Ba7SrO8 (space group P-6m2) / DD-PBE0 / theoretical band gap: 4.32 eV
BaMg2N2 (space group P-3m1), under 6 GPa / DFT-PBEsol / theoretical band gap: 0.92 eV
BaMn2Bi2 (space group I4/mmm), under 1 GPa / DFT-HSE06 / theoretical band gap: 0.62 eV
KBe4Sb3 (space group P4/mmm) / DFT-HSE06 / theoretical band gap: 0.34 eV
NaLiTiF6 (space group P312) / GW (G0W0@r2SCAN) / theoretical band gap: 8.99 eV
LaCuGaAl2 (space group Imm2) / DFT-PBEsol / theoretical band gap: 0.00 eV
CdAlB4 (space group P6/mmm) / DFT-PBEsol / theoretical band gap: 0.00 eV
CsTlIn2I4 (space group P2/m) / DFT-HSE06 / theoretical band gap: 2.67 eV
BaCaNi2Si2 (space group P4mm) / DFT-HSE06 / theoretical band gap: 0.00 eV
Co3CuAl2 (space group P4mm) / DFT-HSE06 (remark: doubtful: it relaxed to a cell whose proportions differ from the given one's by over 8%) / theoretical band gap: 0.00 eV
BSe (space group R-3m) / GAM / theoretical band gap: 1.95 eV
La3YIn4S12 (space group Pm) / optB88-vdW / theoretical band gap: 1.52 eV
Cs2ThBr5I (space group I4mm), -0.8% uniaxial strain along [100] / DFT-HSE06 / theoretical band gap: 4.86 eV
Al5N2P3 (space group R3m), -0.8% [11-20] uniaxial strain / BLYP / theoretical band gap: 0.00 eV
Mg5S4Se (space group I4/mmm) / DFT-HSE06 / theoretical band gap: 3.50 eV
W2IrNi (space group Pmm2) / DFT-PBEsol / theoretical band gap: 0.00 eV
TaMoN (space group P4/nmm) / BLYP / theoretical band gap: 0.00 eV
1T-zirconium ditelluride (space group P-3m1), [11-20] axis strained by +3%, remaining dimensions unchanged / HSE06+D3(BJ) / theoretical band gap: 0.00 eV
CaYRh2 (space group Fm-3m), in the unit cell of CaYPt2 / DFT-PBEsol / theoretical band gap: 0.00 eV
YNiCu (space group P-6m2) / HISS / theoretical band gap: 0.00 eV
bismuth tantalate (space group C2) / r2SCAN+SOC (remark: doubtful) / theoretical band gap: 2.33 eV [experiment: BiTaO4 (P-1): band gap 2.77 eV (powder, UV-visible diffuse reflectance)]
CdZn3Se3Te (space group Pmm2), +2.4% uniaxial strain along [010] / DFT-HSE06 / theoretical band gap: 1.72 eV
Sr3SSe2 (space group P-3m1), at 1 GPa / DFT-HSE06 / theoretical band gap: 3.11 eV
LiGeP (space group R3m) / DFT-r2SCAN / theoretical band gap: 0.57 eV